With GFN1-xTB (tight binding), we obtain for 2H-niobium disulfide (under an applied pressure of 6 GPa) an average volume per atom of 14.9 Å^3/atom. Calculations on ScInGaAlO6 [R3] (+1.5% biaxial strain in the (0001) plane) with GGA-PBE yield an average volume per atom of 11.0 Å^3/atom. With GGA-PBEsol, we obtain for 4H-silicon carbide (-3% uniaxial deformation along [0001]) an average volume per atom of 10.1 Å^3/atom. Experiment gives unstrained SiC (R3m) a volume of 10.33 Å³/atom (diffraction). Calculations on phosphorus pentasulfide [Fdd2, orthorhombic] with MACE-MPA-0 (machine-learned potential) (remark: doubtful: it relaxed to a cell whose proportions differ from the given one's by over 8%) yield an average volume per atom of 28.1 Å^3/atom. Calculations on Ga4N2PAs [I-42m, tetragonal] (+3% (110) biaxial strain) with PBEsol+D3 yield an average volume per atom of 16.7 Å^3/atom. With PBE+D3(BJ), we obtain for BiSbS3 [C2/m, monoclinic] an average volume per atom of 24.0 Å^3/atom. Calculations on TaVO5 [Cmcm] (at 4 GPa) with GGA-PBEsol yield an average volume per atom of 15.0 Å^3/atom. Experimentally, TaVO5 (Pnma) at ambient pressure has a volume of 16.19 Å³/atom (diffraction). With GGA-PBE, we obtain for Fe4Ir2PtNi [C2/m, monoclinic] an average volume per atom of 13.0 Å^3/atom.